Simulation summary

When a (11-20) slab of L11 CoPt (thickness t = 6.7 Å) is calculated with DFT (LDA), the work function is 4.92 eV. When KAgHN (R3m, rhombohedral) is calculated with DFT (PBE) (remark: doubtful: the cell and its end members may not have kept one structure), the K2HN–Ag2HN mixing energy (R3m endmembers as reference) is -113.3 meV atom⁻¹. When a two-dimensional crystal of TiSnSe4 (P2/m, monoclinic) (1 layer thick) is calculated with PBE+D3(BJ), the DOS within ~0.2 eV of E_F is 0.213 states/eV per atom. When a (10-10) slab of NiAs-type iron monotelluride (thickness t = 14.3 Å) is calculated with DFT (PBE), the work function is 4.64 eV. Experimentally, FeTe (P4/nmm) has a work function of 4.43 eV (film, 10 layers, (001) face, UPS). We ran HSEsol on P_S in a sheet of WS2 (tungsten(IV) sulfide) (site fraction 1/24) (remark: doubtful) and found that its valence band maximum below the vacuum level is 6.14 eV. We ran PBE+D4 on a sheet of Ga6Te3SeS2 (remark: doubtful) and found that its electron affinity χ is 4.08 eV. We ran DFT (PBE) on a (10-10) film of Sc2VN3 (about 8 Å thick ({211} on the underlying cubic axes)) and found that its lattice parameter along the a axis is 3.082 Å, its unit cell dimension b is 7.556 Å, its mean nearest-neighbor separation is 2.043 Å and its thickness d from the bottommost to the topmost atom is 6.851 Å. We ran DFT (LDA) on Hf6Co3NiSi6 (Cm) and found that its DOS within ~0.4 eV of E_F is 0.685 states/eV per atom. When a (100) slab of LiFeP (P4/nmm, tetragonal) (thickness t = 9.2 Å) is calculated with WC (remark: doubtful), the theoretical band gap is 0.00 eV. We ran DFT (LDA) on ZrFe6Si3Ge3 (P3m1, trigonal) (remark: not the ground state; doubtful: it includes the strain energy of another functional's geometry) and found that its formation energy from the elements is -0.50 eV per atom. When a neutral Al vacancy (site 2 of 2) in ScInAl2O6 (R3) (40-atom cell, from the pure elements) is calculated with DFT (PBE), the formation energy E_f is 11.69 eV. When Hf_Ti^{0} in HfTi2N3 (P-3m1, trigonal) (cell size N_atoms = 24) is calculated with DFT (PBE), the DOS within ~0.4 eV of E_F is 0.367 states/eV per atom. We ran PBE+D3(BJ) on Sb_W in ordered W0.25Mo0.75S2 (P-6m2, hexagonal) (site fraction 1/4) (remark: doubtful) and found that its net spin magnetization integrated over the cell is 0.905 μB and its maximum atom-resolved spin moment is 0.152 μB. We ran DFT (PBE) on a (10-10) slab of ordered Hf0.5Zr0.5C (R-3m, rhombohedral) (thickness t = 3.8 Å) and found that its electron affinity χ is 3.21 eV. We ran WC on a neutral Sb vacancy (site 1 of 3) in Ga2SbAs (P3m1) (36-atom cell, from the pure elements) (remark: doubtful: it includes the strain energy of another functional's geometry) and found that its formation energy E_f is 2.63 eV. When the (010) surface of SnSiO4 (P21/c) (9.1 Å film) is calculated with PET-OMat-S+D3(BJ) (machine-learned potential), the E_surf is 1.26 J/m^2. We ran SevenNet-l3i5 (machine-learned potential) on TiBiFeRuO6 (R3, rhombohedral) and found that its bulk elastic modulus is 135 GPa. When a two-dimensional crystal of ordered In0.5Ga0.5S (P63mc, hexagonal) (thickness of 4 layers) is calculated with HSE06+D3(BJ), the theoretical band gap is 1.72 eV. We ran DFT (PBEsol) on a (100) slab of MoSi2-type FeAl2 (thickness t = 7.4 Å) (remark: doubtful) and found that its mean nearest-neighbor separation is 2.466 Å, its film thickness measured between the outermost atomic centers is 6.018 Å and its minimum interatomic distance is 2.402 Å. We ran DFT (r2SCAN) on a (100) slab of Ti8CN3 (Cmmm, orthorhombic) (thickness t = 10.4 Å) and found that its work function is 3.48 eV. When Ga substituting for Ni (6-fold site) in Ni3S4 (I41/amd) (1 in 12) is calculated with DFT (r2SCAN) (remark: doubtful: it includes the strain energy of another functional's geometry), the substitutional energy is -0.16 eV. We ran DFT (LDA) on a (10-10) slab of wurtzite boron monophosphide (thickness t = 16.6 Å) and found that its valence band maximum below the vacuum level is 5.12 eV. When Y2ScInN4 (I4/mmm, tetragonal) is calculated with DFT (LDA) (remark: doubtful: it includes the strain energy of another functional's geometry), the formation energy from the elements is -1.78 eV per atom. We ran PBE+D3(BJ) on a sheet of InGaSe3 (R3m) (1 layer) and found that its harmonic average of the effective mass of holes over crystal directions is 0.478 m_0. We ran DFT (r2SCAN) on a (001) slab of MgO (magnesium monoxide) (thickness t = 8.4 Å) and found that its valence band maximum below the vacuum level is 5.45 eV. When MgO (Fm-3m) is measured, the ionisation energy is 9.1 eV (UPS). When Va_Se^{0} in ordered ZrS1.5Se0.5 (P-3m1, trigonal) (cell size N_atoms = 36) is calculated with PBE+D3(BJ), the average outward relaxation of the first-neighbor shell around the defect is 0.318 Å and the largest displacement magnitude among host-lattice atoms is 0.342 Å. When low cristobalite (silicon(IV) oxide) is calculated with DFT (PBEsol), the harmonic average of the effective mass of holes over crystal directions is 1.721 m_0. When Bi_Te in HgTeWO6 (P-421m, tetragonal) (site fraction 1/4) is calculated with DFT (PBE) (remark: doubtful), the substitutional energy is 0.71 eV. We ran DFT (LDA) on W_Ti in HfZrTi2Si8 (Cm, monoclinic) (site fraction 1/4) and found that its DOS within ~0.4 eV of E_F is 0.373 states/eV per atom. When Va_Se^{0} (next to 3 W) in a sheet of NbW2S3Se3 (cell size N_atoms = 27) is calculated with GFN1-xTB (tight binding), the DOS within ~0.4 eV of E_F is 0.419 states/eV per atom. We ran DFT (PBE) on the (100) surface of Cu3In2AlO6 (C2/m) (14.3 Å film) and found that its electron affinity χ is 5.50 eV. When Ge substituting for Si in Ir2ZnSi2 (P-3m1) (8.33% Ge) is calculated with DFT (PBE), the DOS within ~0.4 eV of E_F is 0.309 states/eV per atom.